formula	space group	case	theory	result	experimental value
thallium gallium diselenide	I4/mcm	-	HSE06+D3	atomic volume 25 A^3/atom	volume = 26.01 Å³/atom (diffraction)
PtGeTe	Pca21	-	hybrid DFT (HSE06)	computed bandgap energy 0.3 eV	-
SrGaGeH	P3m1	-	hybrid DFT (HSE06)	computed bandgap energy 1.0 eV	-
SrYSn6	P4/mmm	-	DFT (PBE)	magnetization M 0.0 μ_B/atom	-
Sr2SnB6S12	R-3	-	at 0 K, the Pockels tensor	largest linear electro-optic coefficient at constant strain 0.00 pm/V; maximum ratio of clamped n³r to the dielectric constant in the field direction 0.00 pm/V; clamped (n³r)_max 0.0 pm/V	-
tin(II) bromide iodide	Pnma	-	hybrid DFT (HSE06)	computed smallest direct gap 2.98 eV	-
sodium lutetium fluoride	I41/amd	-	hybrid DFT (HSE06)	computed smallest direct gap 9.06 eV	-
β-gallium(II) sulfide	P63/mmc	-	r2SCAN+rVV10	atomic volume 22 A^3/atom	volume = 21.57 Å³/atom (diffraction)
Sc8B2C3	R-3m	-	DFT (r2SCAN)	spin polarization of the current (negative for minority spin) 9 %; min. plasma freq. over all directions 0.47 eV; max. eigenvalue of the ω_p tensor 2.97 eV; ρλ figure of merit 24.5 10⁻¹⁶ Ω m²; ρ_0λ along the optimal transport axis 16.6 10⁻¹⁶ Ω m²; worst-axis ρλ product 495.5 10⁻¹⁶ Ω m²	-
CaMg7Pd	P312	-	DFT (r2SCAN)	solar absorptance of a flat surface 19 %; plasmonic figure of merit −ε′/ε″ at 532 nm 1.63; optical reflectivity at a wavelength of 532 nm 78 %; visible light transmittance of a film 10 nm thick 29 %; reflectivity difference ΔR between polarisations at λ = 532 nm 4 points	-
CaSn	P4/mmm	-	DFT (r2SCAN)	solar absorptance of a flat surface 37 %; plasmonic figure of merit −ε′/ε″ at 532 nm 0.23; optical reflectivity at a wavelength of 532 nm 51 %; visible light transmittance of a film 10 nm thick 51 %; reflectivity difference ΔR between polarisations at λ = 532 nm 25 points	-
Tl2HfS3	P21/m	-	r2SCAN+rVV10	electron band mass 0.46 mₑ	-
Li3Cu2TaO6	C2/c	-	DFT (r2SCAN)	formation energy from the elements -2.0 eV per atom	-
La2IrAs	I41/amd	-	r2SCAN+rVV10	formation energy from the elements -1.1 eV per atom	-
CsLuF4	Cmcm	-	DFT (r2SCAN)	ε_s 6	-
PtPbBi	P213	-	r2SCAN+rVV10	formation energy from the elements -0.2 eV per atom	-
KHgCl	Cmcm	-	DFT (r2SCAN)	formation energy from the elements -1.4 eV per atom	-
titanium oxybromide	Pmmn	-	HSE06+D3	largest atomic magnetic moment 0.67 μB; μ_0M_s 0.00 T; energy change from FM to the most stable non-FM ordering -13 meV per magnetic atom	-
La3CdO	Pm-3m	-	DFT (r2SCAN)	formation energy from the elements -1.4 eV per atom	-
silver lanthanum molybdate	I-4	-	B3LYP	magnetization M 0.0 μ_B/atom	-
AgNO3·H2O	C2	-	hybrid DFT (HSE06)	computed bandgap energy 3.4 eV	-
Sr6Si2NH	I4/m	start: r²SCAN	G₀W₀@r2SCAN	lowest direct QP gap from one-shot GW starting from r2SCAN 1.18 eV; direct QP gap minus fundamental QP gap (G_0W_0 from r2SCAN) 0.00 eV	-
LuZrCN	R3m	-	DFT (r2SCAN)	magnetization M 0.0 μ_B/atom	-
Ta2NbN5	Cmcm	-	Pollmann-Büttner model on r2SCAN, with the ions' screening	direct excitonic binding energy corrected for screening by lattice polarization 0.0021 eV; direct exciton radius including ionic screening 64.6 angstrom	-
SrRu2Ge2	I4/mmm	-	anisotropic Eliashberg theory in PBEsol	T_c obtained by solving the anisotropic Eliashberg equations 0.0 K	-
α-gallium oxide	R-3c	-	r2SCAN with independent particles and HSE06's gap, at 589 nm	birefringence at 589 nm (if below the direct band gap) 0.028; real part of the refractive index at 589 nm (provided the direct gap exceeds the photon energy) 1.94	-
beta-lithium metatitanate	C2/c	-	r2SCAN+rVV10	magnetization M 0.0 μ_B/atom	-
KWO2N	Pma2	-	hybrid DFT (HSE06)	computed bandgap energy 0.0 eV	-
trisodium phosphate	I-42m	-	r2SCAN, of the electrons alone, at long wavelengths	n_max − n_min 0.009; refractive index 1.480	Na3PO4 (P-421c): refractive index = 1.499 (at 589 nm, middle principal value)
γ-P3N5	Imm2	-	a calculation of effective masses (r2SCAN on HSE06's structure, without spin-orbit coupling)	direction-averaged hole mass 1.05 mₑ; DOS effective mass of electrons m_de 2.53 mₑ; minimum directional electron effective mass 0.84 mₑ; electron effective mass in the heaviest direction 1.67 mₑ; energy of the next band above the CBM at the same k-point, relative to the CBM 1.29 eV; hole density-of-states effective mass (r2SCAN) 3.19 mₑ	-
Th5Si4Te3	R3m	-	r2SCAN, from the Fermi surface	average Drude plasma frequency 3.93 eV	-
K2S2O3	Pnma	-	hybrid DFT (HSE06)	computed bandgap energy 5.4 eV	-